DFT results

Within hybrid DFT (HSE06), a freestanding sheet of MgSn3O4 is found to have a conduction band minimum below the vacuum level of 2.4 eV. An antimony dopant on a tantalum site (Sb_Ta) in LaTaO4 (Cmc21) (substituted fraction x = 1/4) was studied in DFT (PBEsol), where its energy of substitution equals 5.3 eV. The neutral carbon vacancy (V_C) (site 2 of 2) in ordered Ta0.5Nb0.5C (R3m) (28-atom supercell, elemental reference states) was studied in DFT (PBEsol), where its energy of formation equals 2.2 eV. Heusler TiFe2Sn (Fm-3m) was studied in DFT (r2SCAN), where its volume equals 13 Å^3/atom. As measured, TiFe2Sn (Fm-3m) has a volume of 14.01 Å³/atom (diffraction). Within DFT (PBEsol), HfSnS3Se (Imm2) is found to have a computed HOMO-LUMO gap of 0.083 eV. Cu substituting for Ti in B2 TiRu (Pm-3m) (6.25% Cu) was studied in hybrid DFT (HSE06), where its DOS within ~0.4 eV of EF equals 0.251 states/eV per atom. Within DFT (r2SCAN), a rhenium dopant on a chromium site (Re_Cr) in AlB2-type CrB2 (substituted fraction x = 1/8) is found to have a cell length a of 2.992 Å, a lattice parameter c of 3.083 Å, an average distance from the impurity site to the 12 nearest atoms of 2.341 Å and a change in average atomic volume of 1.742 %. Within r2SCAN+D3(BJ)-ATM, Nb2IrPdSi2 (Pmc21) is found to have a heat of formation of -0.8 eV per atom. Within HSE12s, a freestanding sheet of CdSn2O2Br2 (C2/m) (layer count 1) is found to have a computed band gap of 3.3 eV. Within DFT (PBEsol), Pb4CdS2Se3 (Cm) (remark: doubtful) is found to have a me* of 0.13 m0. Within DFT (r2SCAN), Ba2GaSnAs(010) surface (P21/m) (film thickness 6.9 Å) (remark: doubtful: the gap is so narrow that the bands may be crossed or inverted) is found to have a computed lowest direct band-gap energy E_dir of 0.093 eV. Within DFT (PBEsol), a nitrogen dopant on an oxygen site (N_O) in Zn2BiSbO6 (R-3) (substituted fraction x = 1/18) is found to have a computed HOMO-LUMO gap of 0.000 eV. Within hybrid DFT (HSE06), NbPtGe(001) surface (Pnma) (film thickness 15.0 Å) is found to have a DOS within ~0.2 eV of EF of 0.415 states/eV per atom. Within WC, tetragonal CsAuBr3 perovskite(100) surface (film thickness 3.8 Å) is found to have a computed lowest direct band-gap energy E_dir of 0.288 eV. In the lab, bulk CsAuBr3 (distorted perovskite, I4/mmm) shows an optical gap of 1.6 eV (optical reflectivity). Within hybrid DFT (HSE06), La2Pd2O5(101) surface (P42/m) (film thickness 8.5 Å) is found to have a computed lowest direct band-gap energy E_dir of 2.142 eV. Within r2SCAN+rVV10, Co substituting for Ni in MgScNi4 (F-43m) (1 in 16) (remark: doubtful: it includes the strain energy of another functional's geometry) is found to have an energy of substitution of 0.5 eV. Within DFT (PBEsol), a magnesium dopant on a tin site (Mg_Sn) in δ-AuSn (substituted fraction x = 1/16) is found to have a DOS within ~0.4 eV of EF of 0.323 states/eV per atom. The neutral oxygen vacancy (V_O) (site 4 of 4) in Mn2CuAs2O8 (P-1) (26 atoms/cell) was studied in DFT-LDA, where its largest local spin magnetic moment μ_spin equals 4.714 Bohr magnetons. UPtGa (P-62m) was studied in PBEsol+SOC, where its magnetic moment equals 0.6 μB per atom. In experiments on it, the saturation moment per atom is 0.4 μB (Fe2P type, polycrystal, 4.2 K, spontaneous moment). Within DFT-LDA, a neutral Ga-on-Ag antisite in Ag3GaBi3S8 (R-3m) (30-atom cell) is found to have a DOS within ~0.4 eV of EF of 0.125 states/eV per atom. Within DFT (r2SCAN), a neutral nitrogen interstitial (N_i) in Nb2Ti3C5 (R-3m) (40 atoms/cell) is found to have a DOS within ~0.4 eV of EF of 0.271 states/eV per atom. AgCd2GaSe4 (Cm) was studied in SevenNet-0 (machine-learned potential), where its heat of formation equals -0.5 eV per atom. YRh2Ga2 (Cmme) was studied in hybrid DFT (HSE06), where its DOS within ~0.4 eV of EF equals 0.393 states/eV per atom. Within DFT (r2SCAN), CaPt2GeSi(100) surface (P4/nmm) (film thickness 10.6 Å) is found to have a work function φ of 4.1 eV. ScV2(110) surface (I4/mmm) (film thickness 11.2 Å) was studied in MS-PBEl (remark: doubtful: it includes the strain energy of another functional's geometry), where its surface energy σ equals 2.1 J/m2. ordered PbHf0.5Zr2.5O7 (Pm) was studied in SevenNet-l3i5+D3(BJ) (machine-learned potential), where its volume equals 15 Å^3/atom. Within vdW-DF-cx, K3Sb2(110) surface (C2/c) (film thickness 19.3 Å) is found to have a work function φ of 1.4 eV. A silicon dopant on a copper site (Si_Cu) in stannite-type Cu2HgSnTe4 (substituted fraction x = 1/8) was studied in hybrid DFT (HSE06), where its computed HOMO-LUMO gap equals 0.000 eV. An antimony dopant on a selenium site (Sb_Se) (site 4 of 7) in ordered Ga0.625Al0.375Te0.125Se0.875 (P3m1) (doped with 3.57% antimony) was studied in r2SCAN+D3(BJ), where its cell length a equals 3.814 Å, its lattice parameter c equals 32.30 Å, its average distance from the impurity site to the 3 nearest atoms equals 2.563 Å and its change in average atomic volume equals 0.162 %. Within hybrid DFT (HSE06), BaSr4Ca8(010) surface (C2/m) (film thickness 8.5 Å) is found to have a work function φ of 2.6 eV. MgZn2O3(010) surface (Pmn21) (film thickness 9.6 Å) was studied in vdW-DF3-opt1, where its conduction band minimum below the vacuum level equals 3.9 eV. Within vdW-DF3-opt1, a neutral Sr-on-Ba antisite in Ba6Sr2Pd (Fm-3m) (36-atom cell, from the pure elements) (remark: doubtful: it includes the strain energy of another functional's geometry) is found to have an energy of formation of 0.0 eV.